DFT results

When the (100) surface of NaMg2AlS4 (space group I-42m) (15.0 Å film) is calculated with OFR2, the electron affinity is 3.61 eV.
We ran LDA on the (100) surface of YNbSi (space group I4/mmm) (7.9 Å film) and found that its density of states within about 0.2 eV of the Fermi level is 1.194 states/eV per atom.
When Ni2SiO4 (space group No. 227) is calculated with LDA (remark: doubtful: it includes the strain energy of another functional's geometry), the energy of formation is -1.69 eV/atom. As measured, it has a formation enthalpy of -1390 kJ/mol (powder, 298.15 K).
We ran r2SCAN on ordered RbCl0.2I0.8 (space group No. 71) and found that its energy of formation is -1.91 eV/atom.